Simulation summary

compound & space group & expt. & functional & result \\
\hline
alpha-quartz-type GaAsO4 & P3121 & C33 = 103.5 GPa (single crystal, Brillouin spectroscopy), C44 = 30.7 GPa (single crystal, Brillouin spectroscopy), C66 = 19.1 GPa (by Brillouin spectroscopy, on a single crystal) & vdW-DF3-opt2 & C33 97.1 GPa; C44 25.6 GPa; C66 15.3 GPa \\
tetragonal Ba1 Fe1 O10 Si4 & P4/ncc, #130 & - & optB88-vdW & C33 95.7 GPa; C44 19.7 GPa; C66 41.2 GPa \\
trippkeite CuAs2O4 & - & - & LAK & C33 158 GPa; C44 16.3 GPa; C66 30.7 GPa \\
Nb2CAs MAX phase & P63/mmc, #194 & - & SCAN & C33 373 GPa; C44 172 GPa; C66 115 GPa \\
yttrium aluminum garnet (Y3Al5O12) & - & C44 = 115 GPa (cubic) & MS2 & C33 331 GPa; C44 112 GPa; C66 112 GPa \\
perovskite KMgF3 & Pm-3m & C44 = 49.83 GPa & HSEsol & C33 150 GPa; C44 49.3 GPa; C66 49.3 GPa \\
rock-salt HfC & Fm-3m, #225 & - & r²SCAN & C33 534 GPa \\
B1 CaO & - & C44 = 81 GPa (single crystal, single-crystal ultrasonics) & BEEF-vdW & C33 193 GPa; C44 76.2 GPa; C66 76.2 GPa \\